| Compound | Space group | Case | experiment | Theory | Remark | Result |
|---|---|---|---|---|---|---|
| SrMgCoGa$_{2}$ | P4/mmm, #123 | spins ferromagnetic | - | mBEEF | doubtful: the average over energy may be far from the value at the Fermi level itself, and can even change the other way | D(E) averaged from about 0.4 eV below to about 0.4 eV above E$_{F}$ 0.389 states/eV per atom |
| HfZrNi$_{4}$ | F$\bar{4}$3m, #216 | - | - | RPA@r²SCAN | - | formation energy -0.44 eV/atom |
| PbCr$_{2}$O$_{5}$ | P2$_{1}$/m, #11 | - | - | DFT-HSE06 | not the ground state; doubtful | average electron effective mass 4.82 m0 |
| chlorothiazide form I (C$_{7}$H$_{6}$ClN$_{3}$O$_{4}$S$_{2}$) | - | +1.5% biaxial strain in the (001) plane | C7H6ClN3O4S2 (P1): a = 4.875, b = 6.401, c = 8.98 Å (single crystal, 293 K, single-crystal X-ray diffraction, on the paper's own axes) | HSE06+D3 | - | a 4.941 Å; length of lattice vector b 6.453 Å; unit-cell edge length c 8.845 Å; theoretical density 1.848 g/cm^3; average distance from each atom to its closest neighbor 1.246 Å; d$_{min}$(O–first shell) 1.421 Å |
| CsSnS$_{3}$ | P$\bar{1}$, #2 | - | - | DFT-PBEsol | - | cell volume per atom 31.1 Å3/atom |
| Y3GaO6 | Cmc21 | +2% biaxial strain in the (001) plane, other dimensions held | - | DFT-HSE06 | - | average distance from each atom to its closest neighbor 2.043 Å; d$_{min}$(Y–first shell) 2.210 Å; distance from Y to its farthest first-shell neighbor 2.654 Å |
| LiCd$_{2}$InTe$_{4}$ | I$\bar{4}$2m, #121 | - | - | PET-OMAD-S (machine-learned potential) | - | C44 16.63 GPa; VRH Poisson's ratio 0.317; longitudinal sound velocity v$_{l}$ (polycrystalline) 2.961 km/s; speed of sound (shear waves, polycrystal) 1.532 km/s; θ$_{D}$ from elastic constants 158.7 K |
| α-AgGaO2 | R-3m | +1.6% uniaxial strain along [0001], other dimensions held | - | DFT-PBEsol | - | E$_{strain}$ 3.623 meV per atom; σ$_{uniaxial}$ (tensile > 0) 6.640 GPa |
| AlB2-type TiB$_{2}$ | - | +3.38% shear strain between [1-100] and [11-20] | - | DFT (LDA) | - | D(E) averaged from about 0.2 eV below to about 0.2 eV above E$_{F}$ 0.124 states/eV per atom; E$_{strain}$ 9.243 meV per atom; shear stress τ 10.74 GPa |
| H$_{4}$Pb$_{2}$CuO$_{4}$Br$_{2}$ | P4mm, #99 | - | - | SevenNet-l3i5 (machine-learned potential) | without LO-TO splitting | highest-frequency Γ mode without LO–TO splitting 3452 1/cm |
| La2PbI2 | R-3m | -1% biaxial strain in the (001) plane | - | HSE06+D3 | - | strong-absorption edge at α = 10 × 10⁴ cm⁻¹ 1.028 eV; reflectance R at λ = 589 nm 23.50 %; refractive index at a wavelength of 589 nm 2.441; Im(ñ) at 589 nm 0.961; refractive index at a wavelength of 193 nm 1.804; Im(ñ) at 193 nm 1.871 |
| CsRbLi$_{2}$Cd$_{2}$Te$_{4}$ | C222, #21 | - | - | TASK | - | average electron effective mass 0.27 m0 |